Calculations on PdTe (palladium monotelluride) (space group F-43m, no. 216) with HSEsol yield a theoretical band gap of 0.00 eV. Experiment gives PdTe (P63/mmc) a band gap of 0 eV (a metal, no gap).

Calculations on Fe6GaSi (space group P-6m2, no. 187) with r²SCAN-L yield a theoretical band gap of 0.00 eV.

With mBEEF, we obtain for SrHfO3 (strontium hafnate) (space group Cmcm, no. 63) (uniaxially strained by -2% along [100]) a theoretical band gap of 3.96 eV. In the lab, unstrained SrHfO3 (cubic perovskite, Pm-3m) shows a band gap of 6.1 eV.

Calculations on Hf4C3O (space group Cmmm, no. 65) with DFT (PBEsol) yield a theoretical band gap of 0.00 eV.

Calculations on Ga7P5Sb2 (space group R3m, no. 160) with r²SCAN+D3(BJ) (remark: doubtful: the gap is so narrow that the bands may be crossed or inverted) yield a theoretical band gap of 0.12 eV.

With HISS, we obtain for ordered PbHf0.5Ti0.5O3 (space group Fm-3m, no. 225) a theoretical band gap of 4.16 eV.

With HSE06 hybrid DFT, we obtain for Hf2TaVGe2 (space group Immm) a theoretical band gap of 0.00 eV.

Calculations on LaFeSnN (space group P4/nmm, no. 129) (ferromagnetic (001) planes stacked antiferromagnetically) with HSE06 hybrid DFT yield a theoretical band gap of 0.00 eV.

Calculations on NiPtBi3 (space group P21/m, no. 11) (under an applied pressure of 6 GPa) with DFT (PBEsol) yield a theoretical band gap of 0.00 eV.

Calculations on Pt3Si (space group C2/m) (-3% biaxial strain in the (100) plane) with r²SCAN+D3(BJ)-ATM yield a theoretical band gap of 0.00 eV.

With vdW-DF3-opt1, we obtain for PbS (space group Pm-3m) (at 1.5 GPa) a theoretical band gap of 0.00 eV. When PbS (NaCl type, Fm-3m) at ambient pressure is measured, the band gap is 0.42 eV.

With r²SCAN+D4, we obtain for KrF2 (space group P42/mnm) (at 4 GPa) a theoretical band gap of 3.06 eV.

Calculations on Sr2Sc2O5 (space group P4/mmm, no. 123) ((100)-plane biaxial strain: -2.25%, cell clamped out of plane) with HSE06 hybrid DFT yield a theoretical band gap of 3.57 eV.

Calculations on Pb4H6Cl10Si4 (space group P-1) (-1.2% uniaxial strain along [100]) with rVV10 yield a theoretical band gap of 1.86 eV.

With DSH, we obtain for AgZnAlSe3 (space group Cm) (Cm order with 57% unlike pairs) a theoretical band gap of 2.02 eV.

With r²SCAN+D3(BJ), we obtain for CuAgB2S4 (space group I-4, no. 82) a theoretical band gap of 2.10 eV.